* beta-TaNO, +3% uniaxial strain parallel to [100]: HSE06@PBE computed band gap 3.36 eV [expt.: unstrained TaNO (P21/c): band gap = 2.4 eV (powder, diffuse reflectance)]
* ZrSeTe, isolated sheet: r2SCAN meta-GGA computed band gap 0.20 eV
* Sn3SiGe2 (Imm2, orthorhombic), ε_biax = -2% in the (001) plane: DFT (PBEsol) computed band gap 0.00 eV
* SnSiO4 (Pc), +2% uniaxial strain along [010]: HSE06@PBE computed band gap 4.94 eV
* zinc-blende CuCl (F-43m): DFT (PBEsol) computed band gap 0.41 eV [expt.: band gap = 3.4 eV (0 K)]
* SnGe2SiO8 (Cmm2): DFT (PBE) computed band gap 1.80 eV
* Ni3MnO4 (P2/m, monoclinic), +2% (001) biaxial strain, out-of-plane dimension fixed: DFT (PBEsol) computed band gap 0.00 eV
* MgRuP2 (R3m), at 1 GPa: DFT (PBE) computed band gap 0.00 eV
* CeBaNaSbO6 (F-43m, cubic), -0.5% uniaxial strain parallel to [111]: DFT (PBEsol) computed band gap 2.07 eV
* MgAs2TiS6 (R3): AM05 computed band gap 0.97 eV
* Ti2ZrGeO8 (Cm, monoclinic): DFT (PBE) computed band gap 2.57 eV
* NiCoGeSi (P21, monoclinic): MS2 computed band gap 0.00 eV
* Ru3TaN4 (P-3m1, trigonal), lattice parameters set to TaMo3N4 values: WC computed band gap 0.00 eV
* Sc2GeSb2Se7 (P-3m1, trigonal), ε_biax = -1.5% in the (0001) plane: DFT-LDA computed band gap 0.30 eV
* Ge5Si7 (Cm, monoclinic), ε_biax = +1% in the (001) plane: HSE06@PBE computed band gap 0.89 eV
* AlB3N4 (Pmm2, orthorhombic): DFT (PBE) computed band gap 2.65 eV
* ZrSiS (P4/nmm, tetragonal), ε_biax = -2.4% in the (001) plane: HSE06 hybrid DFT (remark: doubtful: the step to a band edge, which was taken from another method's bands, may not hold here) computed band gap 0.00 eV [expt.: unstrained ZrSiS (tetragonal layered, P4/nmm): band gap = 0 eV (metallic, no gap)]
* CuPt-ordered In2PAs (R3m): HSE06 hybrid DFT computed band gap 0.91 eV
* Mg2AsI (R3m, rhombohedral), ε_biax = -3% in the (0001) plane: PBE+D3(BJ) computed band gap 0.83 eV
* antifluorite Be2C, -2.25% strain along [111], no Poisson relaxation: GW (G₀W₀@PBEsol) computed band gap 1.91 eV
* NbTaLi2O6 (C2, monoclinic): DFT (PBE) computed band gap 3.83 eV
* Ca2SbPO6 (Fm-3m, cubic), at a pressure of 12 GPa: HSE06@PBE computed band gap 2.93 eV
* Pb2BiNbO6 (Pmm2), at 4 GPa: HSE06@PBE computed band gap 2.08 eV
* AlBP2 (P-62m, hexagonal): HSE06 hybrid DFT computed band gap 0.00 eV
* InGaAsBi (Pmm2, orthorhombic), lattice parameters set to InGaAsSb values: DFT (PBE) computed band gap 0.00 eV
* Mg2AsCl (P3m1, trigonal), ε_biax = -1.2% in the (0001) plane: DFT (PBE) computed band gap 1.19 eV
* Sn2Ge2Se3Te (P4/mmm), at 1 GPa: HSE06 hybrid DFT computed band gap 0.00 eV
* cubic CaF2: PBE+D3 computed band gap 7.11 eV [expt.: band gap = 12.0 eV (fluorite)]
* Mg3ZnO4 (C2/m), C2/m order with 42% unlike pairs: DFT (PBE) computed band gap 3.05 eV
* CuAu-ordered Al0.5In0.5As, +1.6% strain along [110], no Poisson relaxation: GW (G₀W₀@PBE) computed band gap 1.05 eV
* AlGa3B2N6 (Cm, monoclinic): r2SCAN meta-GGA computed band gap 1.96 eV
* GaInSSe (P3m1, trigonal), ε_biax = +2.4% in the (0001) plane: PW91 computed band gap 0.26 eV